Computed values

EuLiPSe4 (Ama2, No. 40) was studied in rev-vdW-DF2, where its calculated E_g equals 0.06 eV. In experiments on it, the band gap is 2.0 eV.
Within RPBE, sillenite-type Bi12GeO20 is found to have a calculated E_g of 2.61 eV. Experimentally, it has an optical gap of 3.0 eV (approximate absorption edge).
Within PBEsol-1/2, Cl2Hg (Pnma, No. 62) (geometry from r2SCAN plus rVV10 nonlocal correlation) is found to have a calculated E_g of 4.10 eV. When it is measured, the band gap is 4.4 eV.
EuP2Zn2 (P-3m1, No. 164) was studied in HSE06+D3, where its calculated E_g equals 0.49 eV.
Within revPBE+D3, Ba2ClCsS4Sn (P21/c, No. 14) is found to have a calculated E_g of 2.65 eV. Experimentally, Ba2ClCsS4Sn (α, monoclinic) has a band gap of 2.6 eV.
beta-MnS (F-43m, No. 216) was studied in B3LYP, where its calculated E_g equals 3.71 eV.
marcasite-type OsP2 (structure relaxed at the r²SCAN level) was studied in QSGW with the vertex, where its calculated E_g equals 1.30 eV. Experiment gives OsP2 (Pnnm) a band gap of 1.2 eV (powder, 300 K, optical reflectance).
Fe2Mo3O8 (P63mc, No. 186) (structure optimized with r2SCAN+U) was studied in r²SCAN0, where its calculated E_g equals 2.86 eV. Measurements on it find a band gap of 1.08 eV (300 K, ellipsometry).
Within QSGW, Li2In2SiSe6 (Cc) (on the r2SCAN+rVV10 structure) is found to have a calculated E_g of 3.49 eV. In the lab, it shows a band gap of 2.54 eV (powder).
cubic vacancy-ordered double perovskite I6Rb2Te (geometry from r2SCAN plus rVV10 nonlocal correlation) was studied in QSGW, where its calculated E_g equals 2.50 eV. In the lab, I6Rb2Te (P4/mnc) shows an optical gap of 1.46 eV (300 K, diffuse reflectance).
h-MnO3Y (P63cm, No. 185) (structure optimized with r2SCAN+U) was studied in r²SCANh, where its calculated E_g equals 2.04 eV. Experiment gives it an optical gap of 1.35 eV (powder, absorption edge).
orthorhombic ZnSb (Pbca) (on the r2SCAN structure) was studied in B3LYP, where its calculated E_g equals 0.91 eV. Experiment gives ZnSb (Pbca) a band gap of 0.56 eV (orthorhombic, 0 K).